Simulation summary

PBE+U run on Sr2Ni7Cd3O14 in C2/m finished: largest spin moment on one atom = 1.300 μB
RPBE run on Pb2FeBiO6 in P4/mmm finished: largest spin moment on one atom = 3.082 μB
PBE+U run on orthorhombic Sr2LaNiO5 in Cmc21, no. 36 finished: largest spin moment on one atom = 2.070 μB
PBE+U run on monoclinic CaCuFeF7 in C2/c, no. 15 finished: largest spin moment on one atom = 4.410 μB
PBE+U run on Ba2FeSn2O7 in P-421m finished: largest spin moment on one atom = 3.710 μB
PBE+U run on cobalt(II) chloride, two-dimensional structure, +2% uniaxial strain in its plane, at right angles to a shortest lattice vector, other dimensions held finished: largest spin moment on one atom = 2.683 μB, energy relative to the unstrained cell = 1.413 meV/atom, uniaxial stress, positive in tension = 0.775 N/m
DFT (r2SCAN) run on NaNiO2 in P-1 finished: largest spin moment on one atom = 0.826 μB [experiment: NaNiO2 (monoclinic Jahn-Teller distorted layered structure, C2/m): ordered moment = 1 μB (powder, for Ni, neutron diffraction)]
RPBE+D3+U run on HoAgSe2 in I41/amd finished: largest spin moment on one atom = 3.497 μB
DFT-PBE run on orthorhombic MgCrAs in Pnma, no. 62 finished: largest spin moment on one atom = 2.890 μB
DFT (r2SCAN) run on CaFeF4 in I4/mcm finished: largest spin moment on one atom = 3.700 μB
DFT-PBE run on orthorhombic CoNiSi in Pnma, no. 62 finished: largest spin moment on one atom = 0.080 μB
PBE+U run on tetragonal Eu2Au2In in P4/mbm, no. 127 finished: largest spin moment on one atom = 6.750 μB
DFT-PBE run on chromium sulfide bromide, two-dimensional structure, +1.2% uniaxial strain in its plane, at right angles to a shortest lattice vector finished: largest spin moment on one atom = 2.927 μB, energy relative to the unstrained cell = 1.156 meV/atom, uniaxial stress, positive in tension = 1.168 N/m
WC run on tetragonal Ba2TiRuO6 in P4/mmm, no. 123, -0.5% biaxial strain in the (001) plane (remark: doubtful) finished: largest spin moment on one atom = 0.000 μB
PBE+U run on hexagonal Be3Gd2Zn3Sb3 in P-62m, no. 189 finished: largest spin moment on one atom = 6.920 μB
DFT-PBE run on FePb2TaO6 in Fm-3m (remark: not the ground state) finished: largest spin moment on one atom = 4.017 μB [experiment: FePb2TaO6 (alloy, R3m): ordered moment = 3.08 μB (for Fe, 10 K, neutron powder diffraction)]